* 2H delafossite CuAlO2, external pressure of 5 GPa: SevenNet-0 (machine-learned potential) volume per atom 9.9 Å^3/atom; vs measured: CuAlO2 (P63/mmc) at ambient pressure: volume = 9.99 Å³/atom (diffraction)
* C15 ZrFe2 (Fd-3m), -0.75% uniaxial strain along [110]: MACE-MPA-0 (machine-learned potential) volume per atom 14.7 Å^3/atom; vs measured: unstrained ZrFe2 (Fd-3m): volume = 14.83 Å³/atom (diffraction)
* W2MoGeSi5 (#8), +1.5% uniaxial strain parallel to [001]: PBE volume per atom 14.1 Å^3/atom
* Ta2MoCo9 (#166), +1.6% uniaxial strain parallel to [0001]: PBEsol volume per atom 11.5 Å^3/atom
* AgTl4 (Im-3m), at 2 GPa: r2SCAN volume per atom 29.3 Å^3/atom
* ZrMoN2 (#187), -0.5% biaxial strain parallel to (0001): r2SCAN volume per atom 12.7 Å^3/atom
* willemite-II Si3N4, +2.4% biaxial strain parallel to (111): PBEsol volume per atom 10.0 Å^3/atom; vs measured: unstrained Si3N4 (P63/m): volume = 10.39 Å³/atom (150 K, diffraction)
* SiC (#186), -0.8% biaxial strain parallel to (0001): Tersoff (force field) volume per atom 9.9 Å^3/atom; vs measured: unstrained SiC (27-layer polytype, R3m): volume = 10.34 Å³/atom (diffraction)
* spinel ZnCr2S4 (#227): PET-OMat-S (machine-learned potential) volume per atom 18.1 Å^3/atom; vs measured: volume = 17.78 Å³/atom (diffraction)
* HgCdSeTe (R3m): PBE+D3 volume per atom 25.6 Å^3/atom
* SnSi2 (#12): PET-OMat-S (machine-learned potential) volume per atom 24.9 Å^3/atom
* YSc2Al3N6 (#156): PBEsol volume per atom 10.3 Å^3/atom
* In4As3Sb (#38), -1.5% biaxial strain parallel to (001): PBE volume per atom 30.7 Å^3/atom
* HfTa2Nb2C5 (#44), +3% biaxial strain parallel to (001): PBE volume per atom 12.0 Å^3/atom
* Zr2GeSiO8 (Cmmm): PBEsol volume per atom 10.7 Å^3/atom
* Ta5TiC3N3 (Imm2): PET-OMat-S (machine-learned potential) volume per atom 11.8 Å^3/atom
* AlScTa2O8 (#3), external pressure of 8 GPa: PBEsol volume per atom 10.4 Å^3/atom
* ScInGaN3 (#8): PET-OMAD-S (machine-learned potential) volume per atom 13.6 Å^3/atom
* AsGaB2N4 (#6): PBEsol volume per atom 8.8 Å^3/atom
* Co4GeSi3 (#146), external pressure of 16 GPa: SevenNet-0 (machine-learned potential) volume per atom 10.5 Å^3/atom
* Nb2MoRu9 (P4/mmm): r2SCAN volume per atom 14.4 Å^3/atom
* Na3InF6 (Fm-3m): SCAN volume per atom 14.7 Å^3/atom
* InGaPBi (Cm): PBEsol volume per atom 28.1 Å^3/atom
* ZrReS3Te (#156), +2.4% biaxial strain parallel to (0001): PBE+D3(BJ) volume per atom 21.5 Å^3/atom